| Crystal | Symmetry | Case | Functional | Remark | Result | observed |
|---|---|---|---|---|---|---|
| cubic spinel CdIn$_2$O$_4$ | - | - | r2SCAN | - | cell volume per atom 14.0 Å³/atom | volume 13.75 Å³/atom (diffraction) |
| NdRh2Si2 | I4/mmm | (100) surface, 4.0 Å film | PBE | - | theoretical VBM–CBM gap 0.00 eV | - |
| TiSnS$_2$Se$_2$ | Pm | two-dimensional (2D) nanosheet, 1 layer thick | PBE+D3(BJ) | doubtful | E$_{vac}$ − E$_F$ 5.81 eV | - |
| TlBiS$_2$(11$\bar{2}$0) slab | R$\bar{3}$m | 4.1 Å slab | rSCAN | - | E$_{vac}$ − E$_{VBM}$ 5.21 eV | - |
| CsSnI$_3$ | Pnma | - | PBE | - | density 4.440 g/cm^3; mean nearest-neighbour distance 3.313 Å; a 10.88 Å; b-axis length 4.819 Å; c 18.05 Å; mean nearest-neighbour (NN) distance of tin for a coordination number of 6 3.244 Å | a = 10.35, b = 4.763, c = 17.684 Å (300 K, X-ray diffraction, on the paper's own axes) |
| GeSe$_2$ | I$\bar{4}$2d | - | PBE | - | a 6.056 Å; c 9.639 Å | a = 5.731, c = 9.691 Å (powder X-ray diffraction) |
| CoPtSi2 | P21 | (001) surface, 14.1 Å film | PBEsol | - | surface formation energy 1.27 J m-2 | - |
| HfPtSe$_4$ | C2/m | two-dimensional (2D) nanosheet, 1 layer thick | PBE+D3(BJ) | - | E$_{vac}$ − E$_{VBM}$ 5.15 eV | - |
| w-BN(11$\bar{2}$0) slab | - | 5.1 Å slab | PBE | - | theoretical VBM–CBM gap 3.94 eV | bulk BN (phase not stated): band gap 6.4 eV (300 K, indirect) |
| orthorhombic CrAs(010) slab | - | 5.4 Å slab | PBE | - | E$_{vac}$ − E$_F$ 4.55 eV | - |
| Ti$_2$TaNbNi$_4$Al$_8$ | Fmm2 | - | RPBE | - | ΔH$_f$ -0.30 eV/atom | - |
| SnSi$_9$ | Cm | neutral Si vacancy defect (site 6 of 9), supercell size: 30 atoms | PBE | doubtful: the moment doesn't fit the electron count, so bands are partly filled on this k-mesh | theoretical E$_{gap}$ (HOMO-LUMO) 0.000 eV | - |
| CdI2-type TiTe$_2$ | - | - | PBEsol+D3(BJ)-ATM | - | cell volume per atom 23.7 Å³/atom | volume 26.76 Å³/atom (diffraction) |
| KAg$_2$AsO$_4$ | I$\bar{4}$2m | - | PBE+D3 | - | theoretical VBM–CBM gap 0.22 eV | - |
| MoRuSi(110) slab | F$\bar{4}$3m | 8.1 Å slab | r2SCAN | - | surface formation energy 2.61 J m-2 | - |
| GeBi$_2$Se$_2$Te$_2$(10$\bar{1}$1) slab | R$\bar{3}$m | 3.6 Å slab | PBEsol | - | electron affinity (EA) 4.19 eV | - |
| Mo$_2$Se$_3$Te | Pmn2$_1$ | - | PBE+D3(BJ) | - | a 3.327 Å; b-axis length 13.07 Å; c 5.751 Å | - |
| Sn$_3$Ge$_3$N$_8$ | R$\bar{3}$m | neutral interstitial N, 28-site supercell, all Δμ = 0 relative to the elemental phases | MACE-MPA-0 (machine-learned potential) | - | formation enthalpy 3.23 eV | - |
| TaNbC | P3m1 | neutral Nb-on-Ta antisite, 27-atom cell | PBEsol | - | near-Fermi-level density of states (DOS, window half-width ≈ 0.4 eV) 0.390 states/eV per atom | - |
| NaCl-type LiI(110) slab | - | 6.3 Å slab | PBEsol | - | mean nearest-neighbour distance 2.869 Å; distance between the top and bottom atomic planes of the slab 4.216 Å; shortest nearest-neighbor distance 2.779 Å | - |
| cubic Ag2O | Pn-3m | - | PBEsol | - | a 4.704 Å | a = 4.72 Å (cubic, 298 K) |
| Cu2GaAlO4 | P-3m1 | - | LDA | - | ΔH$_f$ -1.93 eV/atom | - |
| ScB2 | - | (11-20) film, about 8 Å thick, with Zr for the outermost Sc | PBEsol | - | E$_{vac}$ − E$_F$ 3.86 eV | - |
| TiCuAl$_2$(110) slab | P4/mmm | 6.0 Å slab | PBE | doubtful: it includes the strain energy of another functional's geometry | surface formation energy 1.42 J m-2 | - |